Calculated properties

GGA-PBEsol gives lonsdaleite Ge ((11-20) plane strained biaxially by +1.2%) (remark: without LO-TO splitting) a top zone-centre optical mode of 284 cm^-1. Experiment gives unstrained Ge (4-layer polytype, P63/mmc) a highest zone-centre phonon of 299 cm⁻¹ (powder, Raman). HSE06+D3(BJ) gives NbOBr2 [#5] a cell volume per atom of 22 A^3/atom. PET-OMat-S (machine-learned potential) gives PdCuZnAl [#99] (remark: without LO-TO splitting) a top zone-centre optical mode of 284 cm^-1. PET-OMat-S (machine-learned potential) gives Ti5Ru [#65] a lowest optical-branch frequency at the BZ center (negative for an imaginary mode) of 102.6 cm^-1. GGA-PBEsol gives LaScGa2 [#123] a formation energy from the elements of -0.6 eV per atom. PET-OMat-S (machine-learned potential) gives LiAg2NbSe2S2 [#3] a formation energy from the elements of -0.7 eV per atom. SevenNet-l3i5+D3(BJ) (machine-learned potential) predicts that HfTeS4 [#12] has a highest zone-center phonon frequency of the computed cell of 323.1 cm^-1. HSE predicts that Sr2PdPtGe6 [#38] has a formation energy from the elements of -0.6 eV per atom. r²SCAN predicts that Ga3AlBSb5 [#44] has a lowest optical-branch frequency at the BZ center (negative for an imaginary mode) of 46.69 cm^-1, a direction-averaged lattice contribution to the thermal conductivity at room temperature of 19.53 W m⁻¹ K⁻¹ and an isotropic average of the lattice thermal conductivity tensor at room temperature in the absence of isotopic disorder of 20.04 W m⁻¹ K⁻¹. GGA-PBEsol predicts that AuGa2 [Ibam] has a cell volume per atom of 18 A^3/atom. Experimentally, AuGa2 (Fm-3m) has a volume of 18.57 Å³/atom (diffraction). rMS-RPBEl gives ordered Ge0.25Si0.75 [#187] (with the lattice vectors of SnSi3) a calculated bandgap of 0.8 eV. TPSS gives Ta2CrIr [P4/mmm] (at 4 GPa) a calculated bandgap of 0.0 eV. AM05 predicts that CaZnAl2 [#166] has a calculated bandgap of 0.0 eV. r²SCAN gives ZnC4H4Se4 [#5] an average ε∞ of 4.022 and a n∞ (orientational average) of 2.006. AM05 predicts that HfVW [#129] has a density of states N(E) averaged over approximately EF ± 0.2 eV of 1.240 states/eV per atom. r²SCAN predicts that ScAgCd2 [#225] (+1.6% biaxial strain parallel to (111), zero out-of-plane strain) has an average nearest-neighbor distance ⟨dNN⟩ of 2.939 Å, a shortest Cd nearest-neighbour distance of 2.934 Å and a longest Cd–X distance (X = first-shell neighbor) of 2.990 Å. PET-OMat-S (machine-learned potential) predicts that W2Cu3Zn [#123] has a lowest optical-branch frequency at the BZ center (negative for an imaginary mode) of 74.35 cm^-1. DFT-LDA gives RuPt [P4/mmm] (+5.4% shear strain between [100] and [001]) a lowest optical-branch frequency at the BZ center (negative for an imaginary mode) of 143.0 cm^-1. r²SCAN gives Ni2PtAg3Bi6 [#148] (+1% biaxial strain parallel to (0001), zero out-of-plane strain) (remark: without LO-TO splitting) a top zone-centre optical mode of 156 cm^-1. DFT-LDA gives ZrTiSi [#139] a density of states N(E) averaged over approximately EF ± 0.2 eV of 0.932 states/eV per atom. LAK gives Mg5S3Te2 [I-4m2] a hole effective mass (harmonic mean over directions) of 0.731 m_0. r2SCAN+D3(BJ) gives NaMg2InSeS3 [Cm] (remark: doubtful: it includes the strain energy of another functional's geometry) a formation energy from the elements of -1.4 eV per atom. GGA-PBEsol gives RuZn2Ge [#194] a compression modulus of 140 GPa. GGA-PBEsol gives TaNb2Ru [#216] (with the lattice vectors of TaV2Ru) a room-temperature resistivity of 6 uOhm cm. r2SCAN+rVV10 predicts that RbTcF6 [#225] ((110) plane strained biaxially by +3%) has a calculated bandgap of 0.0 eV. r²SCAN gives Lu3SeS2 [#164] a formation energy from the elements of -2.0 eV per atom. SevenNet-0 (machine-learned potential) gives beta-MoNi4 (+3% biaxial strain parallel to (001), zero out-of-plane strain) (remark: without LO-TO splitting) a top zone-centre optical mode of 215 cm^-1. r2SCAN+SOC predicts that Ba2AuAl2 [R-3m] has a cell volume per atom of 35 A^3/atom. GGA-PBEsol predicts that Ni2CuGa [P4/mmm] (remark: doubtful) has a Fermi velocity averaged over the Fermi surface of 3.810 10⁵ m/s. r²SCAN predicts that NiRhSi4 [#123] has a S-wave velocity of the polycrystalline material of 3.167 km s⁻¹ and a ΘD (elastic) of 440.9 K. GGA-PBEsol gives ScTi [#187] (3:3 superlattice) a ρ0λ averaged over transport directions of 15.02 10⁻¹⁶ Ω m², a basal-plane ρλ of 13.70 10⁻¹⁶ Ω m² and a ρ × λ parallel to the c axis of 18.59 10⁻¹⁶ Ω m². SevenNet-l3i5 (machine-learned potential) predicts that RbAg2Cl3 [#71] (remark: without LO-TO splitting) has a top zone-centre optical mode of 213 cm^-1.